DFT results

Calculations on NaCoF6 (R-3m) with r2SCAN+U yield a calculated band gap of 1.29 eV.
With DD-r2SCANH with spin-orbit coupling, we obtain for cubic Cs2Sn2O3 (I213) a calculated band gap of 2.81 eV.
With HSE, we obtain for monoclinic B2O3 (Cc) a calculated band gap of 7.71 eV. When B2O3 (amorphous) is measured, the optical gap is 7.2 eV (UV absorption edge).
With r²SCAN, we obtain for WMnSb (F-43m) a calculated band gap of 0.00 eV.
Calculations on orthorhombic KAuTe (Cmcm) with HSE yield a calculated band gap of 2.62 eV.
With HSE, we obtain for hexagonal RhSeCl (P63mc) a calculated band gap of 2.20 eV. Measurements on RhSeCl (P63mc) find a band gap of 1.4 eV (powder, 295 K, transmission EELS onset).
Calculations on triclinic Na2Mn3O7 (P-1) with r2SCAN+rVV10 yield a calculated band gap of 2.03 eV.
With HSE, we obtain for TiTcI2Cl6 (Cmmm) a calculated band gap of 0.90 eV.
With HSE, we obtain for orthorhombic AgBiSBr2 (Cmcm) a calculated band gap of 1.39 eV.
Calculations on orthorhombic MnSnO4 (Cmmm) with r2SCAN+U yield a calculated band gap of 1.20 eV.
With HSE, we obtain for rhombohedral Cs3AuS2 (R-3c) a calculated band gap of 3.11 eV.
Calculations on orthorhombic Li4CoO4 (Cmcm) with HSE yield a calculated band gap of 3.21 eV.
With HSE, we obtain for orthorhombic CsLu2F7 (Cmmm) a calculated band gap of 8.73 eV.
Calculations on rhombohedral GdMg6 (R-3m) with GGA-PBE yield a calculated band gap of 0.00 eV.
With HSE, we obtain for cerussite (PbCO3) (Pnma) a calculated band gap of 4.49 eV. In the lab, it shows a band gap of 4.4 eV.
With HSE, we obtain for TlCaSiF7 (Cmcm) a calculated band gap of 4.43 eV.
With HSE, we obtain for rhombohedral Ca7Bi2S10 (R-3m) a calculated band gap of 2.09 eV.
With GGA-PBE, we obtain for tetragonal La2MgCu2 (P4/mbm) a calculated band gap of 0.00 eV.
Calculations on CsSb2S4 (P-1) with r2SCAN+rVV10 yield a calculated band gap of 1.43 eV. Experimentally, it has an optical gap of 2.05 eV (at an unstated temperature).
Calculations on tetragonal CuTiO3 (P4/nmm) with HSE yield a calculated band gap of 1.81 eV.
With r²SCAN, we obtain for tetragonal Ti2NbRu (P4/nmm) a calculated band gap of 0.00 eV.
Calculations on Cs7PdP (Cmcm) with r²SCAN yield a calculated band gap of 0.00 eV.
Calculations on monoclinic KMo2Cl5F2 (C2) with HSE yield a calculated band gap of 3.68 eV.
With r²SCAN, we obtain for Ni4CoO4(PO4) (I-4m2) a calculated band gap of 0.11 eV.
With r2SCAN+U, we obtain for NaLiV2Cl6 (R3) a calculated band gap of 3.42 eV.
With HSE, we obtain for rhombohedral NaMgI3 (R-3) a calculated band gap of 4.37 eV.
Calculations on tetragonal K2LiAsS4 (I-42m) with HSE yield a calculated band gap of 3.20 eV.
With HSE, we obtain for BaCa2Br6 (P-31m) a calculated band gap of 5.96 eV.
Calculations on orthorhombic K2C2O5 (Imm2) with HSE yield a calculated band gap of 6.53 eV.
Calculations on berlinite (AlPO4) with an optimally tuned hybrid yield a calculated band gap of 10.19 eV. Experimentally, AlPO4 (phase not stated) has an optical gap of 8.1 eV.
Calculations on tetragonal TlAuS2 (P4/mbm) with r²SCAN yield a calculated band gap of 0.12 eV.
With r2SCAN+rVV10, we obtain for orthorhombic PaCBr (Pmmn) a calculated band gap of 1.54 eV.